{"compound": "cesium silver antimony chloride double perovskite", "space_group": "Fm-3m", "method": "HSE06 hybrid DFT", "calculated min. direct gap [eV]": 3.263}
{"compound": "P", "space_group": "R-3m", "system": "+1.2% uniaxial strain along [0001]", "method": "HSE06+D3", "calculated min. direct gap [eV]": 4.135, "strain energy per atom [meV per atom]": 0.064, "uniaxial stress σ (positive in tension) [GPa]": 0.100, "experiment": "unstrained P (black phosphorus, Cmce): band gap 0.3 eV (bulk)"}
{"compound": "Y6ScInN8", "space_group": "P2/m", "method": "GW (G0W0@HSE06)", "calculated min. direct gap [eV]": 1.461, "median energy of optical excitations [eV]": 6.148}
{"compound": "IrSbP", "space_group": "P2_1/c", "system": "ε_biax = -0.8% in the (001) plane", "method": "DFT (PBEsol)", "calculated min. direct gap [eV]": 1.012}
{"compound": "Ge2TeS3", "space_group": "C2", "system": "-1% strain applied along the [010] axis", "method": "HSEsol", "calculated min. direct gap [eV]": 2.641, "median energy of optical excitations [eV]": 5.957}
{"compound": "HfSTe", "space_group": "P3m1", "method": "r²SCAN+D3(BJ)", "remark": "doubtful: the gap is so narrow that the bands may be crossed or inverted", "calculated min. direct gap [eV]": 0.790}
{"compound": "C6N6Se3", "space_group": "P21/m", "method": "HSE06+D3(BJ)", "calculated min. direct gap [eV]": 1.152}
{"compound": "copper barium tin sulfide", "space_group": "I222", "method": "HSE06 hybrid DFT", "calculated min. direct gap [eV]": 2.155, "experiment": "BaCu2SnS4 (P31): band gap 1.9 eV"}
{"compound": "wurtzite-derived Zn2PN3", "system": "-2.4% strain applied along the [100] axis", "method": "DFT (PBEsol)", "calculated min. direct gap [eV]": 3.291}
{"compound": "Cd2PtPd2O8", "space_group": "C2/m", "method": "vdW-DF", "calculated min. direct gap [eV]": 1.179}
{"compound": "ScBiO4", "space_group": "Cmmm", "system": "at 4 GPa", "method": "LMBJ", "calculated min. direct gap [eV]": 2.147}
{"compound": "K3BrI2", "space_group": "Imm2", "method": "HSE06 hybrid DFT", "calculated min. direct gap [eV]": 4.837}
{"compound": "InAg2AsSe4", "space_group": "I-4", "method": "PBE0", "calculated min. direct gap [eV]": 2.390}
{"compound": "SnIrTiLi", "space_group": "F-43m", "method": "BLYP", "calculated min. direct gap [eV]": 1.416}
{"compound": "Ga3In3P2As4", "space_group": "P3m1", "method": "DFT (PBEsol)", "remark": "doubtful: the gap is so narrow that the bands may be crossed or inverted", "calculated min. direct gap [eV]": 0.102}
{"compound": "Zn3P2O8", "space_group": "P-1", "system": "-2.25% uniaxial strain along [010]", "method": "HSE06 hybrid DFT", "calculated min. direct gap [eV]": 5.583, "hole eff. mass (directional harmonic avg.) [m_0]": 1.775, "strain energy per atom [meV per atom]": 1.380, "uniaxial stress σ (positive in tension) [GPa]": -1.663}
{"compound": "Pb5BaO6", "space_group": "C2/m", "method": "MS2", "calculated min. direct gap [eV]": 0.929}
{"compound": "HgSrKSb", "space_group": "P-43m", "method": "r2SCAN meta-GGA", "calculated min. direct gap [eV]": 1.385}
{"compound": "SnZrSSe3", "space_group": "Cm", "system": "ε_biax = +1.6% in the (100) plane", "method": "HISS", "remark": "doubtful", "calculated min. direct gap [eV]": 0.846}
{"compound": "Pt2SnZrSe8", "space_group": "P1", "system": "biaxially strained by +2% in the (001) plane, cell otherwise fixed", "method": "GW (G0W0@r²SCAN)", "calculated min. direct gap [eV]": 1.613}
{"compound": "Ti3SrO7", "space_group": "P2_1/m", "system": "under uniaxial strain of +2% in the [100] direction, other dimensions fixed", "method": "GW (G0W0@HSE06)", "calculated min. direct gap [eV]": 5.085}
{"compound": "LaPbNaBr6", "space_group": "P3", "method": "evGW0@r²SCAN", "calculated min. direct gap [eV]": 5.742}
{"compound": "paraelectric lithium tantalate", "method": "HSE06 hybrid DFT", "calculated min. direct gap [eV]": 4.891, "hole eff. mass (directional harmonic avg.) [m_0]": 1.621, "experiment": "LiTaO3 (R3c): smallest direct gap 4.9 eV (298 K)"}
{"compound": "chalcopyrite cadmium germanium arsenide", "space_group": "I-42d", "system": "ε_biax = -1.2% in the (100) plane", "method": "B3LYP", "remark": "doubtful: the gap is so narrow that the bands may be crossed or inverted", "calculated min. direct gap [eV]": 0.131, "experiment": "unstrained CdGeAs2 (I-42d): band gap 0.53 eV"}
{"compound": "MnGaSi", "space_group": "Pnma", "method": "DFT (PBEsol)", "calculated min. direct gap [eV]": 0.481}
{"compound": "cassiterite (stannic oxide)", "system": "under +0.75% shear between [110] and [001]", "method": "HSE06 hybrid DFT", "remark": "doubtful: two programs disagree under PBEsol", "calculated min. direct gap [eV]": 2.901, "experiment": "unstrained SnO2 (rutile, P42/mnm): band gap 3.59 eV (direct forbidden)"}
{"compound": "GaBSb2", "space_group": "P-4m2", "method": "HSE06 hybrid DFT", "calculated min. direct gap [eV]": 0.609}
{"compound": "AlMg2NaSeS3", "space_group": "Cm", "system": "ε_biax = -1% in the (010) plane", "method": "CAM-B3LYP", "calculated min. direct gap [eV]": 7.057}
{"compound": "ZrGe2Si3N8", "space_group": "Cc", "method": "HSE06 hybrid DFT", "calculated min. direct gap [eV]": 4.446}
{"compound": "cubic aluminum nitride", "space_group": "F-43m", "system": "under +3% shear between [110] and [001]", "method": "HSE06 hybrid DFT", "calculated min. direct gap [eV]": 5.449, "hole eff. mass (directional harmonic avg.) [m_0]": 0.687, "strain energy per atom [meV per atom]": 5.719, "shear stress component [GPa]": 5.881, "experiment": "AlN (F-43m): smallest direct gap 5.93 eV (film, spectroscopic ellipsometry)"}
{"compound": "SnZnAl2N4", "space_group": "Pm", "method": "HSE06 hybrid DFT", "calculated min. direct gap [eV]": 2.086, "hole eff. mass (directional harmonic avg.) [m_0]": 0.648}
{"compound": "CH3SiNO", "space_group": "Pnma", "method": "DFT (PBEsol)", "calculated min. direct gap [eV]": 5.785}